{"formula": "NaCl-type LaSb", "xc": "revPBE+D3", "cell parameter a [angstrom]": 6.439, "experimental value": "a = 6.47 Å (rock-salt)"}
{"formula": "P-phase NaNbO₃", "sg": "No. 57", "xc": "DFT-PBEsol", "formation energy from the elements [eV per atom]": -2.56, "experimental value": "formation enthalpy -1325 kJ/mol (rhombic, 298 K)"}
{"formula": "2H-SnS₂", "sg": "No. 164", "xc": "DFT-r2SCAN", "cell parameter a [angstrom]": 3.677, "unit-cell parameter c [angstrom]": 6.280, "experimental value": "a = 3.646, c = 5.893 Å (trigonal layered, single crystal, single-crystal XRD)"}
{"formula": "NaYTe₄O₁₀", "sg": "No. 133", "xc": "PBE0", "cell parameter a [angstrom]": 9.028, "unit-cell parameter c [angstrom]": 13.407, "experimental value": "a = 8.934, c = 13.485 Å (298 K, diffraction)"}
{"formula": "beta-LiGaO₂", "xc": "PBE+D3", "shear modulus (isotropic average) [GPa]": 47.2, "polycrystalline Young's modulus E [GPa]": 121, "isotropic Poisson's ratio": 0.281, "single-crystal elastic constant C11 [GPa]": 172, "single-crystal elastic constant C12 [GPa]": 71.4, "single-crystal elastic constant C13 [GPa]": 54.7}
{"formula": "wurtzite-stannite Cu2CdGeS4", "sg": "Pmn21", "xc": "r2SCAN+D3", "volume [A^3/atom]": 19.5, "experimental value": "volume 19.85 Å³/atom (diffraction)"}
{"formula": "rocksalt AgCl", "sg": "No. 225", "xc": "SCAN", "shear modulus (isotropic average) [GPa]": 8.58, "polycrystalline Young's modulus E [GPa]": 24.4, "isotropic Poisson's ratio": 0.424, "single-crystal elastic constant C11 [GPa]": 74.1, "single-crystal elastic constant C12 [GPa]": 42.8, "single-crystal elastic constant C13 [GPa]": 42.8, "experimental value": "shear modulus 8.03 GPa (isotropic average of measured elastic constants), Young's modulus 20 GPa, Poisson's ratio 0.41 (cerargyrite), C11 59.6 GPa (single crystal), C12 36.46 GPa (single crystal, 300 K)"}
{"formula": "inyoite (CaB₃O₃(OH)₅·4H₂O)", "xc": "DFT-PBEsol", "shear modulus (isotropic average) [GPa]": 20.9, "polycrystalline Young's modulus E [GPa]": 52.5, "isotropic Poisson's ratio": 0.258, "single-crystal elastic constant C11 [GPa]": 73.6, "single-crystal elastic constant C12 [GPa]": 20.0, "single-crystal elastic constant C13 [GPa]": 21.6}
{"formula": "Sm₄GaSbS₉", "sg": "No. 41", "xc": "BEEF-vdW", "cell parameter a [angstrom]": 13.805, "lattice parameter b [angstrom]": 14.208, "unit-cell parameter c [angstrom]": 14.418, "experimental value": "a = 13.64, b = 13.983, c = 14.166 Å (293 K, diffraction, on the paper's own axes)"}
{"formula": "KPb2Cl5", "sg": "P21/c", "xc": "HSEsol", "remark": "it relaxed far from the starting structure", "volume [A^3/atom]": 26.9, "experimental value": "volume 27.44 Å³/atom (diffraction)"}
{"formula": "KSb", "sg": "No. 14", "xc": "DFT-PBE", "formation energy from the elements [eV per atom]": -0.44, "experimental value": "formation enthalpy -83 kJ/mol (298 K, thermochemical tables)"}
{"formula": "rocksalt NaBr", "xc": "SCAN", "shear modulus (isotropic average) [GPa]": 14.9, "polycrystalline Young's modulus E [GPa]": 36.5, "isotropic Poisson's ratio": 0.229, "single-crystal elastic constant C11 [GPa]": 49.1, "single-crystal elastic constant C12 [GPa]": 9.1, "single-crystal elastic constant C13 [GPa]": 9.1, "experimental value": "shear modulus 11.6 GPa, Young's modulus 29 GPa, Poisson's ratio 0.26 (cubic, polycrystal, 293 K), C11 38.7 GPa (rock-salt, single crystal, 293 K), C12 10.01 GPa (300 K)"}
{"formula": "ZnBr₂", "sg": "No. 142", "xc": "vdW-DF-cx", "volume [A^3/atom]": 29.0, "experimental value": "volume 29.42 Å³/atom (diffraction)"}
{"formula": "ErCl₃", "sg": "No. 12", "xc": "optB86b-vdW", "volume [A^3/atom]": 29.1}
{"formula": "hcp Tm", "sg": "No. 194", "xc": "r2SCAN+D4", "single-crystal elastic constant C33 [GPa]": 90.1, "single-crystal elastic constant C44 [GPa]": 33.3, "single-crystal elastic constant C66 [GPa]": 30.9, "experimental value": "C33 81.5 GPa (ultrasonic velocities at room temperature), C44 28.2 GPa (ultrasonic velocities at room temperature)"}
{"formula": "RbOs2O6", "sg": "Fd-3m", "xc": "MS2", "spin moment of osmium [μ_B]": 0.00}
{"formula": "rocksalt NiO", "xc": "PBE0", "calculated minimum vertical gap between the valence and conduction bands [eV]": 5.77, "experimental value": "NiO (R-3m): band gap 4.0 eV (powder, O K-edge x-ray emission and absorption)"}
{"formula": "o-LuFeO₃", "xc": "PBE0", "volume [A^3/atom]": 10.9, "experimental value": "volume 10.94 Å³/atom (diffraction)"}
{"formula": "Cr₂N", "sg": "No. 162", "xc": "vdW-DF3-opt2", "spin moment of chromium [μ_B]": 0.00}
{"formula": "delta-TaN", "sg": "Fm-3m", "xc": "B3LYP", "cell parameter a [angstrom]": 4.428, "experimental value": "a = 4.336 Å (δ, fcc)"}
{"formula": "Pd3P2S8", "sg": "P-3m1", "xc": "DFT-HSE06", "calculated E_gap [eV]": 2.73, "experimental value": "optical gap 2.0 eV (roughly, at 300 K, from a Tauc plot of transmittance, on an exfoliated single crystal)"}
{"formula": "spinel ZnCo₂O₄", "xc": "LAK", "cell parameter a [angstrom]": 8.158, "experimental value": "a = 8.047 Å (spinel)"}
{"formula": "Ta₃N₅", "sg": "No. 63", "xc": "PBE+D3", "highest zone-centre mode frequency (LO/TO splitting included) [cm⁻¹]": 937}
{"formula": "Ca3Al2Si3O12", "sg": "Ia-3d", "xc": "HSEsol", "calculated minimum vertical gap between the valence and conduction bands [eV]": 7.12}
{"formula": "B2 CsI", "xc": "MS2", "bulk modulus B [GPa]": 12, "experimental value": "bulk modulus 11.89 GPa (CsCl structure, ultrasonic)"}
{"formula": "Na₂CdSnS₄", "sg": "No. 5", "case": "at the r2SCAN+rVV10 geometry", "xc": "r2SCAN+rVV10 with independent particles and HSE06's gap, where absorption reaches 1 per μm", "calculated optical gap E_opt [eV]": 3.05}
{"formula": "chalcopyrite CuGaTe2", "sg": "I-42d", "xc": "MS2", "bulk modulus B [GPa]": 56, "experimental value": "bulk modulus 44 GPa (chalcopyrite)"}
{"formula": "1T-HfTe2", "sg": "P-3m1", "xc": "rVV10", "calculated E_gap [eV]": 0.00}
{"formula": "Rh2FeSn", "sg": "I4/mmm", "xc": "revPBE+D3", "cell parameter a [angstrom]": 4.085, "unit-cell parameter c [angstrom]": 6.997, "experimental value": "a = 4.15, c = 6.91 Å"}
{"formula": "cubic RbBH₄", "sg": "No. 216", "xc": "vdW-DF3-opt2", "calculated minimum vertical gap between the valence and conduction bands [eV]": 5.84}
{"formula": "SrAuSi₃", "sg": "No. 107", "xc": "revPBE+D3", "cell parameter a [angstrom]": 4.345, "unit-cell parameter c [angstrom]": 9.851, "experimental value": "a = 4.409, c = 9.947 Å"}
{"formula": "HgIn2Se4", "sg": "I-4", "case": "on the r2SCAN+rVV10 structure", "xc": "DFT-HSE06", "calculated E_gap [eV]": 1.42, "experimental value": "band gap 1.45 eV"}